Within HSE06@PBE, a neutral O vacancy defect (Vac_O) in magnesium oxide (space group P42/mnm, #136) (periodic cell with 32 atoms) is found to have a calculated widest gap near the Fermi level of 2.818 eV and a calculated gap between filled and empty levels of 2.818 eV. Experimentally, undoped MgO (Fm-3m) has a band gap of 7.8 eV. Within GGA-PBEsol, a neutral Si-on-Ni antisite in CoNiSi4 (space group R-3m) (24-atom cell) is found to have a density of states within about 0.4 eV of the Fermi level of 0.267 states/eV per atom. A Br substitutional on S (Br_S) in In4TeSe2S (space group P3m1, #156) (1/4 substitution) was studied in r2SCAN meta-GGA, where its calculated widest gap near the Fermi level equals 0.570 eV and its calculated gap between filled and empty levels equals 0.000 eV. A Na substitutional on Pb (Na_Pb) in cubic lead fluoride (1/8 substitution) was studied in GGA-PBE, where its lattice constant a equals 5.924 Å, its mean distance from the doped site to its 8 nearest neighbours equals 2.636 Å and its change in volume per atom equals -3.416 %. A Se substitutional on P (Se_P) (site 8 of 8) in In3Al5P8 (space group Cm, #8) (1/16 substitution) was studied in r2SCAN meta-GGA (remark: doubtful: it includes the strain energy of another functional's geometry), where its substitution energy equals 0.73 eV. Within HSE06 hybrid DFT, the (001) surface of LiCu2F5 (space group Cmcm) (14.6 Å film) is found to have a largest spin moment on one atom of 0.846 μB. Within DFT-LDA, Ga3Al2P5 (space group Cm, #8) is found to have a mean distance from P to its 4 nearest neighbours of 2.345 Å. Within GGA-PBEsol, a neutral As vacancy defect (Vac_As) (next to 3 Ag and 6 Ca) in Ca3Ag3PAs2 (space group P3, #143) (periodic cell with 27 atoms) is found to have a mean outward shift of the defect site's first shell of neighbours of -0.009 Å and a largest shift of a host atom of 0.044 Å.